Computed values

1. ZnCu<sub>6</sub>Au<sub>5</sub> in Immm, No. 71: r2SCAN meta-GGA volume 14.3 Å³ per atom
2. CrRh2Te4 in C2/m: DFT (PBEsol) volume 21.7 Å³ per atom
3. Mo4Cr9 in R-3m: r²SCAN+rVV10 volume 12.8 Å³ per atom
4. Al<sub>6</sub>Zn<sub>6</sub>YGd<sub>2</sub> in Fmmm, No. 69: r2SCAN meta-GGA volume 18.3 Å³ per atom
5. NpI<sub>3</sub> in P6<sub>3</sub>/m, No. 176: PET-OMat-S (machine-learned potential) (remark: not the ground state) volume 39.5 Å³ per atom
6. Ag<sub>6</sub>Au<sub>2</sub>Sb in Immm, No. 71: PET-MAD-S 1.6 (machine-learned potential) volume 18.5 Å³ per atom
7. Zn<sub>2</sub>MgS<sub>3</sub> in I-4m2, No. 119: DFT (PBEsol) volume 20.3 Å³ per atom
8. Mg<sub>2</sub>B in P-3m1, No. 164: PET-MAD-S 1.6 (machine-learned potential) volume 15.8 Å³ per atom
9. ZrBaO<sub>3</sub> in Imma, No. 74: DFT (PBEsol) volume 14.6 Å³ per atom [observed: ZrBaO3 (Pm-3m): volume 14.73 Å³/atom (diffraction)]
10. Ru3Ta3Ni2 in P4mm: MACE-MPA-0 (machine-learned potential) volume 14.4 Å³ per atom
11. Ni<sub>2</sub>La<sub>3</sub>N<sub>3</sub>P<sub>2</sub> in I4/mmm, No. 139: HSE06 hybrid DFT volume 15.3 Å³ per atom
12. Pb<sub>11</sub>SnAgCuNi<sub>6</sub> in Pm, No. 6: HSE06 hybrid DFT volume 21.8 Å³ per atom
13. Ni<sub>7</sub>Fe<sub>2</sub> in P-31m, No. 162: PET-OMat-S (machine-learned potential) volume 11.0 Å³ per atom
14. InSc<sub>2</sub>Y<sub>3</sub>N<sub>6</sub> in C2/m, No. 12: r²SCAN+D3(BJ) volume 13.2 Å³ per atom
15. Hg<sub>6</sub>Mg<sub>4</sub>Te<sub>3</sub>S<sub>5</sub>Se<sub>2</sub> in C2, No. 5: r2SCAN meta-GGA volume 28.2 Å³ per atom
16. NiLaO<sub>3</sub> in C2/c, No. 15: DFT (PBEsol) volume 10.9 Å³ per atom [observed: NiLaO3 (R-3c): volume 11.25 Å³/atom (diffraction)]